PET-OMat-S (machine-learned potential) run on Sn3GeO4 (space group R3) finished: volume per atom = 18.0 Å³ per atom
r2SCAN run on Lu2O2Te (space group P-3m1) finished: volume per atom = 17.8 Å³ per atom
LDA run on MgCd3SeSTe2 (space group Pm) finished: volume per atom = 28.5 Å³ per atom
PBEsol run on ordered Rb0.5Na0.5GeH3 (space group Pm) finished: volume per atom = 16.0 Å³ per atom
rSCAN run on IrS2 (iridium disulfide) (space group P42/mnm) finished: volume per atom = 17.6 Å³ per atom [observed: IrS2 (Pnma): volume = 16.54 Å³/atom (diffraction)]
PBEsol run on Mo2Si3C5 (space group R3m) finished: volume per atom = 11.2 Å³ per atom
r2SCAN+D3(BJ) run on In3GaTe2Se2 (space group Cm) finished: volume per atom = 31.9 Å³ per atom
MS1 run on RbAlO2 (rubidium aluminate) (space group I-42d) finished: volume per atom = 15.8 Å³ per atom [observed: RbAlO2 (Fd-3m): volume = 15.47 Å³/atom (diffraction)]